ordered In0.5Ga0.5S0.5Se0.5, 2D sheet, +2% uniaxial strain along a shortest lattice vector; DFT-r2SCAN; electron affinity: 4.6 eV
Cd2BiAsS6 (space group P-31m), P-31m order with 67% unlike pairs; HSE06@PBE (remark: doubtful: the step to a band edge, which was taken from another method's bands, may not hold here); calculated band-gap energy: 0.5 eV
SC16 GaAs (space group Pa-3), at 6 GPa; DFT-r2SCAN; average volume per atom: 20 Å^3/atom; vs measured: GaAs (F-43m) at ambient pressure: volume 22.59 Å³/atom (diffraction)
SnGe4Si (space group Imm2), -2% biaxial strain in the (001) plane; GFN1-xTB (tight binding); average volume per atom: 25 Å^3/atom
SnC5Si2 (space group P3m1); DFT-PBE; bulk elastic modulus: 177 GPa
ordered AlSb0.25As0.75 (space group P3m1); DFT-PBEsol (remark: doubtful); average volume per atom: 24 Å^3/atom
Cs5Sr2As3 (space group I4/mmm), +1.5% biaxial strain in the (100) plane; DFT-PBE; c: 27.07 Å; D_calc: 4.006 g/cm3; ⟨dNN⟩: 3.598 Å; distance from cesium to the closest atom in its first coordination shell: 3.758 Å; first-shell Cs bond distance (max.): 4.055 Å; perpendicular strain ε⊥ along the (100) normal: -1.258 %
AlSb (space group Cmcm); DFT-PBEsol; D_calc: 5.395 g/cm3; ⟨dNN⟩: 2.794 Å; unit cell dimension a: 5.593 Å; cell length b: 6.279 Å; c: 5.214 Å; smallest separation between any aluminum atom and another atom: 2.794 Å; vs measured: AlSb (F-43m): density 4218 kg/m³ (298 K)